Q: What does PBE give for DyRu2B2 in Fddd, #70 (remark: 4f moments left out)?
A: The net spin moment is 0.00 μB/atom.

Task: estimate the r²SCAN result for Sm2CoCrO6 in P21/m, #11 (remark: 4f moments left out).
Answer: net spin moment 0.00 μB/atom

Task: estimate the r²SCAN result for LaFeSnH in P4/nmm, #129.
Answer: net spin moment 0.00 μB/atom

Q: What does r2SCAN+D4 give for P2NHF4 in C2/c, #15?
A: The net spin moment is 0.00 μB/atom.

Task: estimate the r2SCAN+rVV10 result for ZnTe in P-3m1, #164.
Answer: net spin moment 0.00 μB/atom

Task: estimate the r²SCAN result for Ca2MnTaO6 in P21/m, #11.
Answer: net spin moment 0.00 μB/atom

Task: estimate the r2SCAN+rVV10 result for BaSnP2S6 in P21, #4.
Answer: net spin moment 0.00 μB/atom

Q: What does r²SCAN give for TlAgI2 in I4/mcm, #140?
A: The net spin moment is 0.00 μB/atom.

Q: What does r²SCAN give for LiAlO2 in Pmmn, #59?
A: The net spin moment is 0.00 μB/atom.

Q: What does r²SCAN give for Rh2CuBe3 in P-3m1, #164?
A: The net spin moment is 0.00 μB/atom.

Task: estimate the r2SCAN+rVV10 result for V2O(PO4) in P-1, #2.
Answer: net spin moment 0.00 μB/atom
In the lab, VP0.5O2.5 (alloy, C2/c) shows a saturation moment per atom of 0.0675 μB (2 K, magnetisation).

Task: estimate the PBE result for Cs2Se3 in Cmc21, #36.
Answer: net spin moment 0.00 μB/atom

Q: What does r²SCAN give for MnF3 in R-3c, #167?
A: The net spin moment is 1.00 μB/atom.

Task: estimate the r²SCAN result for omeiite (OsAs2) in Pnnm.
Answer: net spin moment 0.00 μB/atom

Q: What does r²SCAN give for alpha-KNO3 in Pnma, #62?
A: The net spin moment is 0.00 μB/atom.

Q: What does r2SCAN+D4 give for GeI2Br in C2/m, #12?
A: The net spin moment is 0.00 μB/atom.

Task: estimate the r2SCAN+rVV10 result for CsAgSe in Pnma, #62.
Answer: net spin moment 0.00 μB/atom

Q: What does HSEsol give for K2TiSe3 in Cmcm?
A: The net spin moment is 0.00 μB/atom.

Task: estimate the r²SCAN result for K3TlS2 in Pn-3m, #224.
Answer: net spin moment 0.00 μB/atom

Q: What does r²SCAN give for Ti3VFe5Al in R-3m, #166?
A: The net spin moment is 0.00 μB/atom.

Task: estimate the r2SCAN+U result for Li2CrCl4 in Cmmm, #65.
Answer: net spin moment 0.00 μB/atom

Task: estimate the r2SCAN+U result for thortveitite-type Cd2V2O7.
Answer: net spin moment 0.00 μB/atom

Task: estimate the r²SCAN result for CdSnAs2 in P-4m2.
Answer: net spin moment 0.00 μB/atom

Task: estimate the r2SCAN+rVV10 result for FrSrSb in P-6m2, #187.
Answer: net spin moment 0.00 μB/atom